Simulation summary

[r2SCAN meta-GGA] hexagonal CaAgGe in #189: formation energy per atom = -0.45 eV/atom
[r2SCAN meta-GGA] monoclinic Cs₃Eu₄AgMo₈O₃₂ in #5: formation energy per atom = -2.40 eV/atom
[r2SCAN meta-GGA] Sc2HfN3 in C2/m: formation energy per atom = -2.17 eV/atom
[r2SCAN meta-GGA] monoclinic Pd₃Bi₂Te₂ in #12: formation energy per atom = -0.32 eV/atom
[r2SCAN meta-GGA] Sr3Al3N5 in P-1: formation energy per atom = -1.30 eV/atom
[GGA-PBEsol] tetragonal Sc₁₆MnAl₄₇ in #139: formation energy per atom = -0.46 eV/atom
[r2SCAN+rVV10] monoclinic Bi₃InS₆ in #11: formation energy per atom = -0.49 eV/atom
[r2SCAN meta-GGA] alpha′-Ag₃In in #221: formation energy per atom = -0.04 eV/atom
[r2SCAN+rVV10] rhombohedral AgScS₂ in #160: formation energy per atom = -1.43 eV/atom
[r2SCAN meta-GGA] CsCl-type ScCu: formation energy per atom = -0.27 eV/atom
[r2SCAN meta-GGA] orthorhombic Y₃Au₄Zn₂ in #38: formation energy per atom = -0.80 eV/atom
[r2SCAN meta-GGA] orthorhombic Ba₂Si in #62: formation energy per atom = -0.45 eV/atom [experiment: formation enthalpy -107 kJ/mol, or -0.371 eV/atom (powder, Knudsen effusion vapour pressures)]
[HSE06 hybrid DFT] monoclinic Ag₃MgF₆ in #14: formation energy per atom = -1.88 eV/atom
[r2SCAN+rVV10] orthorhombic BiSbO₄ in #52: formation energy per atom = -1.58 eV/atom
[r2SCAN meta-GGA] Ni2CuB in C2/m: formation energy per atom = -0.17 eV/atom
[HSE06 hybrid DFT] beta-VTeO₄: formation energy per atom = -1.80 eV/atom